DFT results

Hf2CSb (space group No. 166), N_C, on 1 of 7 sublattice sites
functional: BEEF-vdW
remark: doubtful: it includes the strain energy of another functional's geometry
substitution energy: -0.82 eV

Mg2Zn4Se2S3Te (space group No. 8)
functional: SCAN
remark: doubtful: it includes the strain energy of another functional's geometry
energy of formation: -1.01 eV per atom

BaMg2FeH8 (space group No. 164), O_i^0, 36-atom host supercell, chemical potentials taken from the elemental phases
functional: r²SCAN+rVV10
defect formation energy: -3.70 eV

wurtzite CdSe (space group No. 186), Cu_Cd, on 1 of 18 sublattice sites
functional: PET-OMat-S (machine-learned potential)
substitution energy: 1.25 eV

VAuNi4 (space group No. 216)
functional: DFT (r2SCAN)
lattice constant a: 6.590 Å
density: 11.21 g/cm³
mean distance to the nearest neighbour: 2.458 Å
mean distance from Au to its 16 nearest neighbours: 2.763 Å

TiPd7 (space group No. 139)
functional: PET-OMAD-S (machine-learned potential)
lowest optical phonon at the zone centre (negative if imaginary): 107.0 cm⁻¹

Pd8SnSb2(110) slab (space group No. 12), d_slab = 7.8 Å
functional: hybrid DFT (HSE06)
density of states within about 0.2 eV of the Fermi level: 0.411 states/eV per atom

Hf2N2Se(11-20) slab (space group No. 194), d_slab = 5.4 Å
functional: DFT (r2SCAN)
ionization potential: 6.35 eV

Ru4Ni(110) slab (space group No. 71), d_slab = 8.6 Å
functional: DFT-PBEsol
computed band gap: 0.00 eV

TiMo4(0001) slab (space group No. 166), d_slab = 9.1 Å
functional: DFT (LDA)
density of states within about 0.2 eV of the Fermi level: 0.803 states/eV per atom

perovskite LaTiO3 (space group No. 62), Sr_La, on 1 of 8 sublattice sites
functional: PET-OMAD-S (machine-learned potential)
substitution energy: -1.28 eV

Ni5AsTe2, Bi_As in a sheet, on 1 of 4 sublattice sites
functional: DFT-PBEsol
substitution energy: 0.84 eV

Pd2Te3(11-20) slab (space group No. 166), d_slab = 6.0 Å
functional: DFT (r2SCAN)
mean distance to the nearest neighbour: 2.641 Å
distance between the film's outermost nuclei: 5.193 Å
shortest distance between two atoms: 2.612 Å

Ca2Ni2Zn (space group No. 71)
functional: DFT-PBEsol
density of states within about 0.4 eV of the Fermi level: 0.541 states/eV per atom

Na5InO4(010) slab (space group No. 59), d_slab = 11.4 Å
functional: HISS
computed band gap: 3.31 eV

NaNiSO4F (space group No. 15), V_F^0, 32 atoms/cell
functional: hybrid DFT (HSE06)
remark: not the ground state; doubtful
computed widest gap near the Fermi level: 2.566 eV

Sn2Si3C2Ge3 (space group C2), Pb substituting for Sn, 1 in 6
functional: r²SCAN+rVV10
remark: doubtful: it includes the strain energy of another functional's geometry
substitution energy: 0.77 eV

Ca2Au3Al4Si2(110) slab (space group No. 65), d_slab = 12.2 Å
functional: DFT (r2SCAN)
remark: doubtful
density of states within about 0.2 eV of the Fermi level: 0.360 states/eV per atom

CsLi2BiBr6 (space group R-3)
functional: DFT (r2SCAN)
volume: 37.4 Å³ per atom

Ta2Ru5Al3 (space group No. 2)
functional: HISS
density of states within about 0.4 eV of the Fermi level: 0.291 states/eV per atom

ZrSc3Co8Al4 (space group No. 221)
functional: DFT-PBEsol
density of states within about 0.4 eV of the Fermi level: 0.543 states/eV per atom
shear modulus (Hill average): 73.03 GPa
Young's modulus (Hill average): 190.2 GPa
elastic constant C11: 234.3 GPa
elastic constant C12: 123.0 GPa
elastic constant C44: 87.58 GPa

AuCu2Sn3 (space group No. 194), Sb_Sn (next to 3 Au and 3 Cu), on 1 of 18 sublattice sites
functional: DFT-PBEsol
lattice constant a: 4.193 Å
lattice constant c: 15.52 Å
mean distance from the doped site to its 6 nearest neighbours: 2.765 Å
change in volume per atom: 0.281 %

Ba3GeO (space group No. 140)
functional: DFT (LDA)
computed band gap: 0.00 eV
experimental value: Ba3GeO (Pnma): optical gap 0.58 eV (at an unstated temperature, by diffuse reflectance, on a polycrystal)

Sr2TaTiNi2As4 (space group No. 21)
functional: DFT (r2SCAN)
volume: 20.5 Å³ per atom

LaScNi2Sn2 (space group No. 12), V_Sc^0, 24-atom host supercell, chemical potentials taken from the elemental phases
functional: r²SCAN+rVV10
defect formation energy: 3.27 eV

NiSi(100) slab (space group No. 59), d_slab = 8.8 Å
functional: r²SCAN+rVV10
remark: doubtful: it includes the strain energy of another functional's geometry
surface energy: 1.90 J/m²

CoPdSi4 (space group No. 166), V_Pd^0, 24-atom host supercell, chemical potentials taken from the elemental phases
functional: SevenNet-l3i5 (machine-learned potential)
defect formation energy: 2.00 eV

Ga3Al2P4Sb(010) slab (space group No. 44), d_slab = 7.9 Å
functional: HISS
remark: doubtful: it includes the strain energy of another functional's geometry
surface energy: 0.86 J/m²

Hf2PdSi2 (space group No. 12), As_Si (next to 5 Hf, 3 Pd and 1 Si), on 1 of 12 sublattice sites
functional: hybrid DFT (HSE06)
remark: doubtful: it includes the strain energy of another functional's geometry
substitution energy: 0.45 eV

rock-salt ThC (space group No. 225), B_C, on 1 of 16 sublattice sites
functional: SevenNet-0 (machine-learned potential)
substitution energy: 0.35 eV

tetragonal Cu2CdGeSe4, Sn_Se, on 1 of 16 sublattice sites
functional: DFT (r2SCAN)
lattice constant a: 5.779 Å
lattice constant c: 11.22 Å
mean distance from the doped site to its 4 nearest neighbours: 2.649 Å
change in volume per atom: 1.456 %

SrZnO2(010) slab (space group No. 33), d_slab = 10.8 Å
functional: DFT (r2SCAN)
computed band gap: 2.46 eV
experimental value: SrZnO2 (Pnma): band gap 3.95 eV (nanostructure, optical absorption edge)